Simulation summary

1. ordered GaAs0.625Sb0.375 [Cm]: HSEsol (remark: doubtful: the step to a band edge, which was taken from another method's bands, may not hold here) calculated band gap 0.00 eV
2. ordered PbS0.5Se0.5 [Pmm2], under 1.5 GPa: r²SCAN+rVV10 calculated band gap 0.52 eV [measured: PbS0.5Se0.5 (alloy, Fm-3m) at ambient pressure: band gap = 0.33 eV (300 K)]
3. ordered GaP0.4As0.6 [R3m]: GGA-PBE calculated band gap 0.59 eV [measured: GaP0.4As0.6 (alloy, F-43m): band gap = 1.91 eV (300 K)]
4. Li2SiO3 [Cmc21], -0.8% biaxial strain in the (100) plane: HSE06@PBE calculated band gap 7.39 eV
5. Al2Ga2InSb5 [R3m]: GGA-PBEsol calculated band gap 0.00 eV
6. L12 AlNi3: GGA-PBE calculated band gap 0.00 eV [measured: band gap = 0 eV (Cu3Au type, a metal, no gap)]
7. willemite-II Si3N4, -1.5% uniaxial strain parallel to [001]: GFN1-xTB (tight binding) calculated band gap 4.52 eV [measured: unstrained Si3N4 (amorphous): band gap = 5.0 eV (approximate value)]
8. ordered GaSe0.25S0.75 [Pm]: GW (G₀W₀@PBE) calculated band gap 2.62 eV